Within hybrid DFT (HSE06), GaVI3 [Cmcm] is found to have a calculated VBM–CBM gap of 2.8 eV. Within B3LYP, RhBO3 [R-3c] is found to have a total magnetic moment per atom of 0.0 μB per atom. Measurements on CeO2 (Fm-3m) find a smallest direct gap of 3.27 eV (cubic fluorite, powder, UV-vis absorption). cubic CeO2 was studied in hybrid DFT (HSE06), where its calculated smallest direct gap equals 3.67 eV. The (101) surface of Ba3 O1 Sn1 [#74] was studied in r2SCAN+rVV10, where its surface energy equals 0.8 J/m^2.